At the r2SCAN+U level, V$_2$Sr$_7$O$_{11}$ (I4/mmm) shows a volume of 14.5 Å³/atom.
According to r2SCAN meta-GGA, MgS (P6$_3$/mmc) has a volume of 21.1 Å³/atom. Measurements on MgS (Fm-3m) find a volume of 17.61 Å³/atom (diffraction).
At the r2SCAN+rVV10 level, zinc blende AlSb shows a volume of 29.2 Å³/atom. In experiments on it, the volume is 28.86 Å³/atom (diffraction).
According to r2SCAN+U, Fe7O9F3 (R3) has a volume of 10.6 Å³/atom.
At the r2SCAN meta-GGA level, SnSr$_2$O$_4$ (P4$_2$/ncm) shows a volume of 14.9 Å³/atom.
At the r2SCAN meta-GGA level, GaBe$_3$Cr$_2$ (R-3m) shows a volume of 10.9 Å³/atom.
At the r2SCAN meta-GGA level, NbBiK$_2$O$_6$ (Ima2) shows a volume of 13.7 Å³/atom.
According to DFT (PBE), B2 CdSc has a volume of 22.2 Å³/atom.
According to r2SCAN meta-GGA, InPd$_2$La (P6$_3$/mmc) has a volume of 22.1 Å³/atom. Experimentally, it has a volume of 21.84 Å³/atom (293 K, diffraction).
At the DFT (PBE) level, pilsenite (Bi$_4$Te$_3$) shows a volume of 35.8 Å³/atom. When it is measured, the volume is 34.22 Å³/atom (diffraction).
According to r2SCAN+rVV10, PtRb$_2$Cl$_4$F$_2$ (I4/mmm) has a volume of 24.0 Å³/atom.
According to r2SCAN meta-GGA, PtMn$_3$ (P6$_3$/mmc) has a volume of 14.6 Å³/atom. Measurements on PtMn3 (Pm-3m) find a volume of 14.08 Å³/atom (diffraction).